GGA-PBE predicts that orthorhombic Ga2MnTi (Cmmm) (+2.25% (001) biaxial strain) has a density of states within about 0.2 eV of the Fermi energy of 0.685 states/eV per atom, a degree of spin polarisation around EF of 8.37 % and a highest spin magnetic moment among all atomic sites of 2.560 μB.

GGA-PBEsol gives body-centered cubic Mg a density of states within about 0.2 eV of the Fermi energy of 0.430 states/eV per atom.

r²SCAN gives wurtzite CdS a conduction-band effective mass of 0.16 m_0. In the lab, it shows an electron mass of 0.2 m_e (at Γ).

AM05 predicts that cubic TaZr3C4 (Pm-3m) has a theoretical bandgap energy of 0.00 eV.

GGA-PBEsol predicts that trigonal NbTaP2 (P3m1) has an average vF of 2.031 10⁵ m/s.

GGA-PBE predicts that cubic perovskite SnSrO3 has a mean atomic volume of 13.9 Å³/atom. In the lab, SnSrO3 (Pnma) shows a volume of 13.07 Å³/atom (diffraction).

PET-OMAD-S (machine-learned potential) predicts that rhombohedral AlGaB2N4 (R3m) has a shear modulus (VRH average) of 134.6 GPa, a VRH-averaged elastic modulus E of 342.1 GPa, a second-order elastic constant C11 of 417.0 GPa, a second-order elastic constant C12 of 185.7 GPa, a second-order elastic constant C13 of 98.32 GPa and a second-order elastic constant C33 of 657.3 GPa.

r²SCAN predicts that In2TeP (Imma) has a mean atomic volume of 27.9 Å³/atom.

r²SCAN+rVV10 predicts that ZnSiN2 (R3m) has a conduction-band effective mass of 0.25 m_0.

HSE gives a sheet of Hf2TiS3Se3 a theoretical direct band gap of 1.607 eV.

LDA predicts that tetragonal TaRbCs2O8 (I-42m) (+1% (001) biaxial strain) has a mean atomic volume of 16.9 Å³/atom.

MACE-MPA-0 (machine-learned potential) gives tetragonal SnSi5 (I-4m2) (-2.4% uniaxial deformation along [100]) a mean atomic volume of 22.5 Å³/atom.

revPBE predicts that rhombohedral FeBiS3 (R3m) (remark: doubtful) has a magnetization M of 0.57 Bohr magnetons per atom.

revTPSS predicts that monoclinic Ti2TaHf3N6 (C2/m) (-3% (001) biaxial strain) has a density of states within about 0.4 eV of the Fermi energy of 0.380 states/eV per atom.

PBE+D3(BJ) gives VNbTe4 (P-6m2) a mass per unit volume of 7.314 g cm⁻³, a nearest-neighbor distance averaged over all atoms of 2.737 angstrom, a lattice constant a of 3.584 angstrom, a unit cell dimension c of 13.35 angstrom and an average distance from the Te site to its 3 nearest neighbors of 2.737 angstrom.

GGA-PBEsol predicts that TiGeO4 (Cmmm) (-0.5% biaxial strain in the (010) plane) has a lowest zone-center optical phonon frequency (negative if imaginary) of 132.9 cm-1.

rev-vdW-DF2 predicts that CuSnO2 (P4mm) has a mean atomic volume of 16.0 Å³/atom.

MACE-MPA-0 (machine-learned potential) predicts that RuCo2NiSi8 (R3m) has a lowest zone-center optical phonon frequency (negative if imaginary) of 67.56 cm-1.

LDA gives rhombohedral GeBiSbSe4 (R3m) (+1.5% (0001) biaxial strain) a lattice constant a of 3.893 angstrom, a unit cell dimension c of 38.05 angstrom, a mass per unit volume of 7.175 g cm⁻³, a nearest-neighbor distance averaged over all atoms of 2.760 angstrom, a minimum first-shell distance around Se of 2.662 angstrom and a longest Se–neighbour distance in the first coordination sphere of 3.000 angstrom.

GFN1-xTB (tight binding) gives orthorhombic VTi2WS8 (Cmm2) (+3.6% (001) biaxial strain) (remark: doubtful: it relaxed to a cell whose proportions differ from the given one's by over 8%) a mean atomic volume of 19.1 Å³/atom.

GGA-PBEsol predicts that monoclinic Al2GaSb3 (Cc) has a mean atomic volume of 29.1 Å³/atom.

r²SCAN gives orthorhombic PbNa2O2 (P212121) a formation enthalpy of -1.41 eV/atom.

r²SCAN predicts that L12 Zn3Ti has a mean atomic volume of 14.6 Å³/atom. Measurements on it find a volume of 15.20 Å³/atom (diffraction).

GGA-PBEsol gives Zr3GeO8 (Pmm2) a theoretical direct band gap of 2.156 eV.

r²SCAN gives tetragonal TaBiBa2O6 (P4/mmm) a formation enthalpy of -2.64 eV/atom.

MACE-MPA-0 (machine-learned potential) gives A15 IrMo3 (-1.2% (001) biaxial strain) a strain energy of 6.184 meV/atom and a mean in-plane stress (negative in compression) of -5.637 GPa.

PBE+U gives orthorhombic WEu3C7 (Cmcm) a highest spin magnetic moment among all atomic sites of 6.740 μB.

GGA-PBEsol predicts that monoclinic Al5Ru3Mo3 (Cm) has a formation enthalpy of -0.19 eV/atom.

GGA-PBEsol predicts that orthorhombic AlGa2As3 (Imm2) (-0.8% uniaxial deformation along [010]) has a harmonic mean of the directional hole effective masses of 0.098 m_0.

revPBE gives a 2D sheet of FeCrBr6 (-0.8% equibiaxial in-plane strain) (remark: not the ground state) an electron affinity χ of 5.88 eV.

LDA gives CoNiIn2 (P4/mmm) (+1% biaxial strain in the (100) plane) a magnetization M of 0.09 Bohr magnetons per atom.

r²SCAN0 gives rhombohedral ZnPbS2 (R-3m) (remark: doubtful: the step to a band edge, which was taken from another method's bands, may not hold here) a theoretical bandgap energy of 1.38 eV.